Calculated properties

According to HSE06, the (110) monoclinic SrBiBS4 surface (C2/m, monoclinic) (slab thickness = 11.2 Å) has an ionization potential of 6.02 eV.
According to r2SCAN, Bi at the Si position (BiSi) (site 2 of 4) in monoclinic SnSi4 (C2/c, monoclinic) (sublattice concentration 1/24) (remark: doubtful) has a substitution energy of 1.17 eV.
According to HSE06, Co2VSi2 (I4/mmm) has a theoretical band gap of 0.00 eV.
According to rev-vdW-DF2, monoclinic Hf2Zr2Se3STe4 (Cm, monoclinic) has a theoretical band gap of 0.00 eV.
According to r2SCAN+rVV10, a 2D sheet of triclinic CaSb2F12 (P-1, triclinic) (thickness 1 layer) has a cleavage energy of 0.26 J/m².
According to SevenNet-l3i5 (machine-learned potential), monoclinic Sr2Ba3CdPb2Te8 (C2/m, monoclinic) (remark: doubtful: the cell and its end members may not have kept one structure) has an energy of mixing from SrBa2PbTe4 and SrCd2PbTe4 in the P2/m structure of 22.86 meV/atom.
According to HSE06, Mo substituting for Nb in NbAs2 (C2/m) (1 in 16) has a theoretical gap between filled and empty levels of 0.000 eV.
At the r2SCAN level, a neutral P-site vacancy (VP) (site 6 of 8) in trigonal In2Ga5AlP8 (P3m1, trigonal) (48-site supercell) shows a mean outward shift of the defect site's first shell of neighbours of -0.216 Å and a largest shift of a host atom of 0.789 Å.
According to TM, a neutral Se-site vacancy (VSe) (site 5 of 7) in trigonal Hf2Zr2SSe7 (P3m1, trigonal) (48-atom supercell, elemental reference states) (remark: doubtful: it includes the strain energy of another functional's geometry) has a defect formation energy of 4.04 eV.
At the PBEsol level, rhombohedral Ru2Ni3Cu2 (R-3m, rhombohedral) shows an energy of formation of 0.14 eV per atom.
According to LDA, Ga at the Si position (GaSi) in wurtzite-stannite Cu2MnSiSe4 (sublattice concentration 1/4) has a theoretical widest gap near the Fermi level of 0.337 eV and a theoretical gap between filled and empty levels of 0.000 eV.
According to HSE06, P at the S position (PS) (site 2 of 3) in orthorhombic Cu2CdSnS4 (Pmn2_1, orthorhombic) (doped with 6.25% phosphorus) has a theoretical widest gap near the Fermi level of 1.020 eV and a theoretical gap between filled and empty levels of 0.000 eV. In experiments on undoped Cu2CdSnS4 (I-42m), the band gap is 1.45 eV.
At the optB88-vdW level, TiTaC (P3m1) shows a density of states within about 0.2 eV of the Fermi level of 0.970 states/eV per atom and a mean Fermi velocity of 2.692 10⁵ m/s.
At the HSE06 level, orthorhombic Lu3ScIn2F14 (Imm2, orthorhombic) (remark: doubtful: it includes the strain energy of another functional's geometry) shows an energy of mixing from Sc2InF7 and Lu2InF7 in the Cmmm structure of 2.998 meV/atom.
At the r2SCAN+D3(BJ)-ATM level, the (100) orthorhombic Ba5Se4Te surface (Immm, orthorhombic) (slab thickness = 9.4 Å) (remark: doubtful: it includes the strain energy of another functional's geometry) shows a surface energy of 0.71 J/m².
At the r2SCAN level, neutral antisite Ge on the Si sublattice (GeSi) in hexagonal Ta4C2SiGe (P-6m2, hexagonal) (32-atom supercell, elemental reference states) shows a defect formation energy of 0.16 eV.
At the PET-OMAD-S (machine-learned potential) level, CaPtGa2 (Cmcm) shows a bulk modulus of 72 GPa.
According to PBEsol, the (10-10) hexagonal TiV2 surface (P6_3/mmc, hexagonal) (slab thickness = 8.7 Å) has a density of states within about 0.2 eV of the Fermi level of 1.508 states/eV per atom.
At the HSE06 level, Sn at the Bi position (SnBi) in monoclinic Cs3Bi2 (C2/c, monoclinic) (doped with 25% tin) shows a density of states within about 0.4 eV of the Fermi level of 0.735 states/eV per atom.
According to PBEsol, the (110) surface of RuIr2Co (P4/mmm) (7.5 Å film) (remark: doubtful) has a net moment of 0.36 μB per atom.
At the r2SCAN level, monoclinic Hg6SeSTe4 (Cm, monoclinic) shows a density of 7.687 g/cm³, a mean distance to the nearest neighbour of 2.692 Å, a lattice constant a of 7.828 Å, a lattice constant b of 13.62 Å, a lattice constant c of 7.830 Å and a β of the conventional cell of 109.2 °.
According to r2SCAN, the (311) surface of Cu2O (Pn-3m) (7.6 Å film) has a surface energy of 1.30 J/m².
At the r2SCAN level, the (100) surface of SrAu2Sn2 (P4/nmm) (9.3 Å film) (remark: doubtful) shows a density of states within about 0.2 eV of the Fermi level of 0.506 states/eV per atom.
According to HSE06, Zn at the Ga position (ZnGa) in cubic Sc6Ga2N (Fm-3m, cubic) (sublattice concentration 1/8) has a substitution energy of 0.72 eV.